## PtGaTaTe5 (P63mc)
r2SCAN+rVV10 results
volumetric mass density: 8.12 g/cm³
energy above the lowest-energy combination of other phases: 100 meV atom⁻¹
atomization energy per atom: 4.08 eV atom⁻¹
Fermi-level density of states: 0.22 per eV per atom

## MoSe$_{3}$ (#3)
r2SCAN+rVV10 results
volumetric mass density: 5.25 g/cm³
energy above the lowest-energy combination of other phases: 48 meV atom⁻¹
atomization energy per atom: 4.04 eV atom⁻¹

## CuSe$_{6}$V$_{3}$ (#2), double counting: fixed, bands: r2scan, kelvin: 600
r2SCAN+DMFT at 600 K with a fixed double counting results
magnetic-ion character at the poorer band edge in DMFT, set to 0 if gapless or if a wide band determines the gap: 0.00 %

## Co$_{3}$Ge (#71)
r2SCAN meta-GGA results
volumetric mass density: 9.01 g/cm³
energy above the lowest-energy combination of other phases: 80 meV atom⁻¹
atomization energy per atom: 4.49 eV atom⁻¹
Fermi-level density of states: 0.76 per eV per atom

## N$_{2}$Nb$_{3}$ (#194)
r2SCAN meta-GGA results
volumetric mass density: 8.21 g/cm³
energy above the lowest-energy combination of other phases: 161 meV atom⁻¹
atomization energy per atom: 6.78 eV atom⁻¹
Fermi-level density of states: 0.56 per eV per atom

## CrNbRuSe$_{6}$ (#8)
r2SCAN+rVV10 results
volumetric mass density: 6.34 g/cm³
energy above the lowest-energy combination of other phases: 84 meV atom⁻¹
atomization energy per atom: 4.39 eV atom⁻¹
Fermi-level density of states: 0.43 per eV per atom

## delafossite CuGaO2 (R-3m)
r2SCAN meta-GGA results
cell volume per atom: 10.9 A^3/atom
experimental value: volume 11.32 Å³/atom (diffraction)

## F$_{6}$FeKPd (#139)
r2SCAN+U results
formation energy from the elements: -2.35 eV atom⁻¹

## Fe$_{6}$In$_{5}$MnO$_{18}$ (#58)
r2SCAN+U+rVV10 results
site magnetic moment (max.): 3.87 μ_B
J$_{s}$: 0.00 T
ferromagnetic stabilization energy relative to the lowest competing magnetic order: -187 meV per magnetic atom

## S$_{5}$Zn$_{3}$Zr (#31), spin-paired calculation
r2SCAN+rVV10 results
computed E$_{g}$ (direct): 1.24 eV

## Fe$_{3}$Nb$_{5}$ (#65)
r2SCAN meta-GGA results
bulk elastic modulus: 160 GPa

## Zr2Ta2CuC3 (P63/mmc), (10-10) surface
r2SCAN meta-GGA results
surface energy per unit area: 1.91 J/m²

## Si$_{2}$W$_{5}$ (#65)
r2SCAN meta-GGA results
formation energy from the elements: 0.09 eV atom⁻¹

## CuMnSe$_{4}$V (#74), double counting: fixed, kelvin: 600
r2SCAN+DMFT at 600 K with a fixed double counting results
magnetic-ion character at the poorer band edge in DMFT, set to 0 if gapless or if a wide band determines the gap: 0.00 %

## CoPd$_{2}$Te$_{2}$ (#72)
linear response in PBEsol results
electron-phonon coupling constant λ: 0.16

## FeScTaO5 (Cc)
r2SCAN+U results
computed band gap: 1.72 eV

## CoMnN$_{2}$ (#122)
r2SCAN meta-GGA results
volumetric mass density: 5.74 g/cm³
energy above the lowest-energy combination of other phases: 52 meV atom⁻¹
atomization energy per atom: 4.63 eV atom⁻¹
Fermi-level density of states: 0.27 per eV per atom

## As$_{5}$Ba$_{2}$La$_{2}$Nb (#26)
r2SCAN meta-GGA results
cell volume per atom: 30.9 A^3/atom

## Cu$_{3}$Ga$_{4}$LiS$_{8}$ (#81)
r2SCAN meta-GGA results
bulk elastic modulus: 76 GPa

## Rb8Ba6Lu6SnTe7O42 (R-3)
r2SCAN meta-GGA results
magnetic moment per atom: 0.00 Bohr magnetons per atom

## V2MoS6 (P63/mcm)
r2SCAN+rVV10 results
volumetric mass density: 4.13 g/cm³
energy above the lowest-energy combination of other phases: 52 meV atom⁻¹
atomization energy per atom: 4.80 eV atom⁻¹
Fermi-level density of states: 0.52 per eV per atom

## B$_{4}$Ti (#71)
r2SCAN meta-GGA results
computed band gap: 0.00 eV

## Mg$_{9}$Nb$_{7}$O$_{24}$ (#146), (01$\bar{1}$2) face
r2SCAN meta-GGA results
surface energy per unit area: 1.25 J/m²

## Sn$_{2}$Sr (#194)
r2SCAN+rVV10 results
bulk elastic modulus: 38 GPa